r2SCAN run on delafossite silver indium oxide, (11-20) plane strained biaxially by -3% finished: V/N = 14.4 Å3/atom; vs observed: unstrained AgInO2 (R-3m): volume 14.63 Å³/atom (diffraction)
PBEsol run on Ni3Pt2CoSi6 [No. 99], +0.5% axial strain in the [110] direction finished: V/N = 12.4 Å3/atom
r2SCAN run on η-Sn4Au [No. 68], +2.4% axial strain in the [100] direction finished: V/N = 25.7 Å3/atom; vs observed: unstrained Sn4Au (Aea2): volume 24.84 Å³/atom (diffraction)
r2SCAN+rVV10 run on Ba2BiI [R-3m] finished: V/N = 46.1 Å3/atom